Computed values

ε-FeSi (P213), -0.8% uniaxial strain along [111] / SevenNet-0 (machine-learned potential) (remark: without LO-TO splitting) / highest zone-center phonon: 404 cm-1 [observed: unstrained FeSi (cubic B20, P213): highest zone-centre phonon 454 cm⁻¹ (single crystal, 4 K, far-infrared reflectivity)]
KLaTiBiO<sub>6</sub> (F-43m) / MACE-MPA-0 (machine-learned potential) (remark: without LO-TO splitting) / highest zone-center phonon: 745 cm-1
D022 TaAl<sub>3</sub>, +2% uniaxial strain along [001] / EAM (force field) (remark: without LO-TO splitting) / highest zone-center phonon: 283 cm-1
cubic BaTiO3 (Pm-3m) / PBEsol (remark: without LO-TO splitting) / highest zone-center phonon: 467 cm-1 [observed: BaTiO3 (P4mm): highest zone-centre phonon 515 cm⁻¹ (single crystal, Raman)]
ordered InP<sub>0.8</sub>As<sub>0.2</sub> (R3m) / PBEsol (remark: without LO-TO splitting) / highest zone-center phonon: 326 cm-1
TiSnS<sub>4</sub> (P-3m1) / PBE+D3(BJ) (remark: without LO-TO splitting) / highest zone-center phonon: 373 cm-1
TiTaC2 (Pmmn), +1.6% uniaxial strain along [100] / r²SCAN (remark: without LO-TO splitting) / highest zone-center phonon: 662 cm-1
zinc-blende Sn<sub>0.5</sub>Ge<sub>0.5</sub> / PET-MAD-S 1.6 (machine-learned potential) (remark: without LO-TO splitting) / highest zone-center phonon: 226 cm-1